First-principles data

compound, symmetry, case, functional, remark, result, expt.
CoNi3Al4, R3, -, r²SCAN, -, DOS at E_F 0.672 states/eV per atom, -
Ru1 Si2, "Fm-3m, cubic", -, WC, -, DOS at E_F 0.857 states/eV per atom; mean Fermi speed 5.126 10⁵ m/s, -
C4 Hf3 Nb1, "Pm-3m, cubic", at 8 GPa, LDA, doubtful, DOS at E_F 0.197 states/eV per atom, -
Co2 Mn1, "P-3m1, trigonal", -, LAK, -, DOS at E_F 1.461 states/eV per atom; mean Fermi speed 3.067 10⁵ m/s, -
L12 Pt3In, Pm-3m, -0.8% biaxial strain in the (111) plane, r²SCAN, -, DOS at E_F 0.742 states/eV per atom; mean Fermi speed 4.143 10⁵ m/s, -
MoNbN2, P3m1, -, LDA, -, DOS at E_F 0.611 states/eV per atom; mean Fermi speed 3.276 10⁵ m/s, -
ScBAs2, P3m1, -, r²SCAN, -, DOS at E_F 0.572 states/eV per atom; mean Fermi speed 2.749 10⁵ m/s, -
L12 Pt3Pb, "Pm-3m, cubic", -, PBE, -, DOS at E_F 0.316 states/eV per atom; mean Fermi speed 2.657 10⁵ m/s, -
HfCoPdSi2, I-4m2, -, PBE, -, DOS at E_F 0.616 states/eV per atom, -
Mo1 Se4 Ti1, "P-6m2, hexagonal", at 6 GPa, GFN1-xTB (tight binding), -, DOS at E_F 0.366 states/eV per atom, -
Ni, Cmcm, -, WC, -, DOS at E_F 1.669 states/eV per atom; mean Fermi speed 2.248 10⁵ m/s; spin polarisation near the Fermi level -77.56 %; maximum site-projected spin moment 0.665 μ_B, "Ni (Fm-3m): ordered moment = 0.62 μB (for Ni, neutron scattering)"
Co1 Te2, "P6_3/mmc, hexagonal", -, rev-vdW-DF2, -, DOS at E_F 0.687 states/eV per atom, -
SnReO5, I4mm, at 1.5 GPa, RPBE, -, DOS at E_F 0.368 states/eV per atom, -
PbSi9, C2, -, PBE+D3, -, DOS at E_F 0.331 states/eV per atom, -
rock salt ScSb, "Fm-3m, cubic", -, LDA, -, DOS at E_F 0.176 states/eV per atom; mean Fermi speed 6.978 10⁵ m/s; G_H 40.51 GPa; Hill-averaged Young's modulus 103.6 GPa; elastic stiffness coefficient c11 185.9 GPa; elastic stiffness coefficient c12 24.16 GPa, -
Al2 Ni1 Ta1, "I-4m2, tetragonal", -, SCAN, -, DOS at E_F 0.722 states/eV per atom; mean Fermi speed 3.535 10⁵ m/s, -
Ge1 Pd1 Pt1 Si1, "Pm, monoclinic", at 10 GPa, r²SCAN, -, DOS at E_F 0.227 states/eV per atom, -
Si2 Ta1 Zr1, "R-3m, rhombohedral", -, WC, -, DOS at E_F 0.623 states/eV per atom; mean Fermi speed 5.109 10⁵ m/s, -
Se4 Sn1 Ti1, "P2/m, monoclinic", -, r²SCAN+rVV10, -, DOS at E_F 0.259 states/eV per atom, -
α-Ta2C, -, +1.2% biaxial strain in the (0001) plane, PBE, -, DOS at E_F 0.235 states/eV per atom; mean Fermi speed 4.304 10⁵ m/s, -
MoGeSi, I4mm, -, LDA, -, DOS at E_F 0.095 states/eV per atom, -
Au1 Bi1 N1 Tl1, "R3m, rhombohedral", at 3 GPa, r²SCAN, -, DOS at E_F 0.610 states/eV per atom; mean Fermi speed 7.256 10⁵ m/s, -
Ce1 Pd2 Si2, "I4/mmm, tetragonal", -2.4% biaxial strain in the (001) plane, LDA (VWN), -, DOS at E_F 1.245 states/eV per atom, -
In1 S1, "P6_3/mmc, hexagonal", started as wurtzite, rev-vdW-DF2, -, DOS at E_F 0.549 states/eV per atom; mean Fermi speed 5.391 10⁵ m/s, -
Hf1 O6 Pb2 Ta1, "Fm-3m, cubic", -, PBEsol, -, DOS at E_F 0.447 states/eV per atom, -
Al1 Eu1 Ga2 Pt1, "Imm2, orthorhombic", -, r²SCAN, -, DOS at E_F 0.521 states/eV per atom; spin polarisation near the Fermi level 31.35 %; maximum site-projected spin moment 6.721 μ_B, -
O2 V1, "Fm-3m, cubic", -, PBEsol, -, DOS at E_F 0.626 states/eV per atom; mean Fermi speed 1.375 10⁵ m/s; spin polarisation near the Fermi level 100 %; maximum site-projected spin moment 1.289 μ_B, -
C3 Nb1 Zr2, "P-3m1, trigonal", -, r²SCAN+D3(BJ), -, DOS at E_F 0.257 states/eV per atom, -
PtNiSi, P63/mmc, at 10 GPa, PBE, -, DOS at E_F 0.566 states/eV per atom, -
Co3 Mo2 Ni3, "Pmmm, orthorhombic", on the lattice of Fe2Co3Ni3, PBEsol, -, DOS at E_F 1.152 states/eV per atom, -
Ge1 Te1, "P6_3/mmc, hexagonal", -, rev-vdW-DF2, -, DOS at E_F 0.137 states/eV per atom; energy relative to the rock-salt phase 56.16 meV atom⁻¹, -
C1 N1 Nb1 Zr1, "P4/mmm, tetragonal", at 4 GPa, WC, -, DOS at E_F 0.344 states/eV per atom; mean Fermi speed 8.018 10⁵ m/s, -